{"compound": "In₃GaAl₂N₆", "space_group": "P3m1, trigonal", "system": "+1.5% uniaxial strain parallel to [11̄00]", "method": "PET-MAD-S 1.6+D3(BJ) (machine-learned potential)", "E_strain [meV/atom]": 1.861, "σ (uniaxial, tension positive) [GPa]": 3.152}
{"compound": "P-aurous bromide", "system": "(001) biaxial strain, ε = -2.4%", "method": "r2SCAN+D3(BJ)", "mean atomic volume [Å3/atom]": 27.0, "measured": "unstrained AuBr (P42/ncm): volume 28.02 Å³/atom (diffraction)"}
{"compound": "Zn₃InAlO₆", "space_group": "R3m, rhombohedral", "method": "PBEsol", "remark": "doubtful: the gap is so narrow that the bands may be inverted", "hole effective mass (harmonic mean over directions) [m_0]": 0.533}
{"compound": "CrN", "space_group": "I4/mmm", "system": "-1.5% biaxial strain in the (001) plane", "method": "PBEsol", "mean atomic volume [Å3/atom]": 8.2, "measured": "unstrained CrN (Fm-3m): volume 8.92 Å³/atom (diffraction)"}
{"compound": "LiLaHfZrO6", "space_group": "I-4", "method": "PBE", "mean atomic volume [Å3/atom]": 13.4}
{"compound": "MoSiC₂", "space_group": "P6₃mc, hexagonal", "method": "PBEsol", "lattice parameter a [angstrom]": 3.091, "unit cell dimension c [angstrom]": 11.11, "ρ [g/cm3]": 5.346, "mean nearest-neighbour (NN) spacing [angstrom]": 1.925, "shortest Si–neighbor distance in the first coordination shell [angstrom]": 1.873, "distance from silicon to the furthest atom in its first coordination sphere [angstrom]": 1.941}
{"compound": "Pb₃Ge₂", "space_group": "R3̄m, rhombohedral", "method": "MACE-MPA-0 (machine-learned potential)", "remark": "doubtful: it includes the strain energy of another functional's geometry", "formation enthalpy [eV/atom]": 0.22}
{"compound": "ordered Ga₀.₄Al₀.₆Sb", "space_group": "Imm2, orthorhombic", "system": "(100) biaxial strain, ε = -1.5%", "method": "LDA", "hole effective mass (harmonic mean over directions) [m_0]": 0.125}
{"compound": "Pb2BiTaO6", "space_group": "R-3", "method": "r2SCAN", "formation enthalpy [eV/atom]": -1.93}
{"compound": "CdTe (cadmium(II) telluride)", "system": "-3% uniaxial strain parallel to [111]", "method": "Stillinger-Weber (force field)", "softest optical mode frequency at q = 0 (negative if unstable) [cm^-1]": 170.9}
{"compound": "B2NP", "space_group": "P3m1", "method": "r2SCAN", "conduction-band effective mass [m_0]": 0.41}
{"compound": "Ge₃Sb₂S₃Te₃", "space_group": "Cm, monoclinic", "method": "r2SCAN", "calculated Eg (direct) [eV]": 0.671}
{"compound": "ordered ZnSe₀.₅Te₀.₅", "space_group": "Pm, monoclinic", "method": "r2SCAN", "shortest Te–neighbor distance in the first coordination shell [angstrom]": 2.612, "distance from tellurium to the furthest atom in its first coordination sphere [angstrom]": 2.654}
{"compound": "Cr₄GeS₈", "space_group": "F4̄3m, cubic", "system": "in the V₄GeS₈ lattice", "method": "PBE", "mean nearest-neighbour (NN) spacing [angstrom]": 2.307, "mean bond length between the Cr site and its 9 nearest neighbours [angstrom]": 2.647}
{"compound": "CdGeTeSe", "space_group": "P6̄m2, hexagonal", "method": "vdW-DF-C09", "formation enthalpy [eV/atom]": -0.09}
{"compound": "ferroelectric sodium nitrite", "system": "(100) biaxial strain, ε = -1.2%", "method": "PBE0@PBE", "calculated VBM–CBM gap [eV]": 5.21, "measured": "unstrained NaNO2 (Imm2): optical gap 3.22 eV (77 K, optical absorption onset)"}
{"compound": "AgCuNiSn", "space_group": "F4̄3m, cubic", "method": "r2SCAN", "N(E) within ~0.2 eV of EF [states/eV per atom]": 0.392, "mean magnitude of the group velocity on the Fermi surface [10⁵ m/s]": 8.563}
{"compound": "Sn3Ge3Si2", "space_group": "P3m1", "method": "SevenNet-l3i5 (machine-learned potential)", "formation enthalpy [eV/atom]": 0.10}
{"compound": "Au4PbBi", "space_group": "F-43m", "system": "-0.8% biaxial strain in the (001) plane", "method": "PBE", "N(E) within ~0.2 eV of EF [states/eV per atom]": 0.357, "average in-plane normal stress (+ tensile, − compressive) [GPa]": -0.326}
{"compound": "ordered Hg₀.₂Zn₀.₈S₀.₆Se₀.₄", "space_group": "Cm, monoclinic", "method": "Stillinger-Weber (force field)", "softest optical mode frequency at q = 0 (negative if unstable) [cm^-1]": 38.59}
{"compound": "MgFeGe", "space_group": "P-62m", "method": "SevenNet-0 (machine-learned potential)", "softest optical mode frequency at q = 0 (negative if unstable) [cm^-1]": 100.9}
{"compound": "Cu2ZnSnSe4", "space_group": "P4mm", "method": "rev-vdW-DF2", "mean atomic volume [Å3/atom]": 23.4, "measured": "Cu2ZnSnSe4 (I-42m): volume 22.93 Å³/atom (diffraction)"}
{"compound": "Ga4NPAs2", "space_group": "Ama2", "method": "GFN1-xTB (tight binding)", "mean atomic volume [Å3/atom]": 20.3}
{"compound": "ordered Ge₀.₇Si₀.₃", "space_group": "R3m, rhombohedral", "system": "(101̄0) biaxial strain, ε = -0.8%", "method": "PBE", "strain along the (101̄0) plane normal [%]": 0.376}
{"compound": "Na2CO3", "space_group": "C2/m", "system": "-0.75% biaxial strain in the (001) plane", "method": "PBE", "distance from oxygen to the furthest atom in its first coordination sphere [angstrom]": 1.301, "strain along the (001) plane normal [%]": 0.770}
{"compound": "Zn₆S₂Se₃Te", "space_group": "P3m1, trigonal", "method": "PBEsol", "conduction-band effective mass [m_0]": 0.10}
{"compound": "Ga₇P₂As₅", "space_group": "R3m, rhombohedral", "method": "PBE", "formation enthalpy [eV/atom]": -0.36}
{"compound": "TaRuCo₂", "space_group": "P4/mmm, tetragonal", "method": "PBEsol", "mean atomic volume [Å3/atom]": 12.5}
{"compound": "InAl2N2As", "space_group": "Imm2", "method": "PBE", "N(E) within ~0.2 eV of EF [states/eV per atom]": 0.146}
{"compound": "SbAl₃P₃As", "space_group": "Pmm2, orthorhombic", "method": "PBE", "mean atomic volume [Å3/atom]": 23.9}
{"compound": "NbSnSe₂Te₂", "space_group": "P2/m, monoclinic", "system": "under biaxial strain of -4.5% in the (001) plane, other dimensions fixed", "method": "rev-vdW-DF2", "N(E) within ~0.2 eV of EF [states/eV per atom]": 0.430, "E_strain [meV/atom]": 33.78, "average in-plane normal stress (+ tensile, − compressive) [GPa]": -4.913}
{"compound": "Ru2PtCuAl", "space_group": "I4mm", "method": "SevenNet-l3i5 (machine-learned potential)", "mean atomic volume [Å3/atom]": 13.5}